compound & symmetry & system & method & result & measured \\
\hline
tetragonal BaTiO3 & P4mm & - & HSE06+D3 & lattice constant a 3.930 Å; unit-cell parameter c 4.012 Å & a = 4.01 Å \\
α-TeO2 & P41212 & on the r2SCAN structure & B3LYP & calculated smallest direct gap 4.66 eV & smallest direct gap 3.79 eV (alpha-TeO2 (paratellurite), powder, diffuse reflectance spectroscopy) \\
MnP-type NiSi & Pnma & - & PBEsol & bulk modulus 185 GPa & bulk modulus 165 GPa (powder, 300 K, synchrotron X-ray diffraction in a diamond anvil cell) \\
α-KHF2 & I4/mcm & - & HSEsol & calculated smallest direct gap 9.35 eV & - \\
Ba$_4$Cl$_2$Ge$_3$S$_9$ & P6$_3$, #173 & - & HSE06 & mean atomic volume 28.9 Å³/atom & volume 27.96 Å³/atom (293 K, diffraction) \\
X2-Y2SiO5 & C2/c & - & B3LYP & static dielectric constant κ 10.9 & static permittivity 9.8 (least principal value, infrared generalized ellipsometry) \\
Al$_6$BeO$_{10}$ & P2$_1$/c, #14 & - & LAK & calculated smallest direct gap 6.61 eV & - \\
Cl$_5$Pb$_2$Rb & P2$_1$/c, #14 & - & vdW-DF2 & formation enthalpy -1.69 eV/atom & - \\
B$_4$Y & P4/mbm, #127 & - & PBEsol & formation enthalpy -0.62 eV/atom & formation enthalpy -261.7 kJ/mol (UB4 type, 298 K, reaction calorimetry with Pt) \\
Ag2MoI4O14 & C2/c & - & revTPSS & mean atomic volume 14.5 Å³/atom & volume 14.80 Å³/atom (293 K, diffraction) \\
Cl$_7$Nb$_3$Se$_5$ & P2$_1$/m, #11 & - & vdW-DF2 & lattice constant a 7.987 Å; lattice constant b 13.104 Å; unit-cell parameter c 8.266 Å; beta 106.31 degrees & - \\
FLi & - & - & vdW-DF-cx & isotropic modulus of rigidity 52.6 GPa; isotropic Young's modulus 126 GPa; ν (polycrystalline) 0.194; elastic modulus C$_{11}$ 125 GPa; elastic modulus C$_{12}$ 39.8 GPa; elastic modulus C$_{13}$ 39.8 GPa & shear modulus 48.82 GPa (NaCl structure, polycrystal, 298 K, Voigt-Reuss-Hill average of single-crystal constants, from single-crystal elastic constants), Young's modulus 110 GPa, Poisson's ratio 0.225, C11 119 GPa (NaCl type, single crystal), C12 42 GPa (300 K) \\
BaCuFS & P4/nmm, #129 & - & HSEsol & mean atomic volume 18.4 Å³/atom & - \\
rock-salt EuSe & - & - & LDA & spin moment per Eu atom 6.69 μ_B & ordered moment 6.96 μB (NaCl type, for Eu, extrapolated to 0 K) \\
orthorhombic GeS & - & - & OFR2 & mean atomic volume 20.6 Å³/atom & volume 20.54 Å³/atom (diffraction) \\
Al$_2$Fe$_3$Si$_4$ & Cmcm, #63 & - & PBE & lattice constant a 3.655 Å; lattice constant b 12.217 Å; unit-cell parameter c 10.076 Å & a = 3.669, b = 12.385, c = 10.147 Å (293 K, diffraction, on the paper's own axes) \\